DFT results

Formula & Space group & System & Functional & Atomic volume [A^3/atom] & measured \\
\hline
BaZrAs2O8 & P-3 & - & DFT (PBEsol) & 15.7 & - \\
ordered Si0.5Ge0.125Sn0.375 & P2 & - & hybrid DFT (HSE06) & 25.4 & - \\
hafnium disulphide (HfS2) & R-3m & 0.5 GPa & optB88-vdW & 22.4 & - \\
BaCu2S2 & I41/amd & - & DFT (PBEsol) & 24.0 & BaCu2S2 (Pnma): volume = 19.51 Å³/atom (diffraction) \\
WRu3Al2 & P4/mmm & -2% biaxial strain in the (100) plane & DFT (PBEsol) & 13.4 & - \\
Zn2CdSe3 & Cmc21 & - & DFT (r2SCAN) & 24.6 & - \\
Ba2GeSiN4 & I-4 & - & hybrid DFT (HSE06) & 15.0 & - \\
ScGaAl2N4 & Cm & -2% uniaxial strain along [001] & DFT (r2SCAN) & 11.6 & - \\
HgAlPSe & R3m & - & DFT (r2SCAN) & 24.1 & - \\
TiCoSi & P4/nmm & 10 GPa & BEEF-vdW & 12.7 & - \\
Ga3AlPAs3 & P3m1 & biaxially strained by +1% in the (0001) plane & GFN1-xTB (tight binding) & 23.4 & - \\
CaPdF6 & Fm-3m & biaxially strained by +2% in the (111) plane & PET-OMat-S (machine-learned potential) & 18.5 & unstrained CaPdF6 (R-3): volume = 14.18 Å³/atom (diffraction) \\
Hg3Se2Te & Cm & - & r2SCANh & 31.2 & - \\
K3NaN4F2 & Cm & - & PET-MAD-S 1.6 (machine-learned potential) & 16.7 & - \\
Cs2BaCaZnSe4 & Cm & biaxially strained by +3% in the (010) plane & DFT (r2SCAN) & 38.2 & - \\
MgGeP2 & I-42d & - & HISS+SOC & 21.7 & - \\
BaAl4 & I4/mmm & - & DFT-LDA & 22.4 & - \\
HfAu2 & I4/mmm & - & WC & 18.0 & - \\
ZrN & R3m & - & DFT (PBEsol) & 12.0 & ZrN (Fm-3m): volume = 11.99 Å³/atom (diffraction) \\
zinc hexafluorostannate (ZnSnF6) & R-3 & - & hybrid DFT (HSE06) & 14.6 & volume = 13.55 Å³/atom (diffraction) \\
HfTaNi4Si4 & Cmmm & at 20 GPa & DFT (PBEsol) & 11.9 & - \\
Cu3Ni3Sn2 & Fmmm & +3% biaxial strain in the (100) plane & DFT (PBEsol) & 13.2 & - \\
LiBSe2 & I-42d & - & BLYP & 18.9 & - \\
MgAu4Sn & F-43m & - & r2SCAN+rVV10 & 19.5 & - \\
arsenic (As) & R-3m & - & vdW-DF-cx & 26.2 & As (Cmce): volume = 22.13 Å³/atom (diffraction) \\
CaBiSbTiO6 & R3 & - & MS1 & 14.5 & - \\
YRhNi2 & C2/m & - & PET-OMat-S (machine-learned potential) & 15.1 & - \\
dicobalt boride (Co2B) & I4/mcm & biaxially strained by +1.6% in the (001) plane & DFT (r2SCAN) & 8.7 & unstrained Co2B (I4/mcm): volume = 8.85 Å³/atom (diffraction) \\
VPtS3Se & P3m1 & - & DFT-LDA & 17.4 & - \\
CdSn3Se4 & Pm-3m & - & PET-OMAD-S (machine-learned potential) & 25.3 & - \\
Sc3RuAg2 & P4/mmm & - & PET-OMat-S (machine-learned potential) & 19.0 & - \\
ZnTiN2 & I-42d & +4.5% biaxial strain in the (001) plane & DFT (PBEsol) & 12.1 & - \\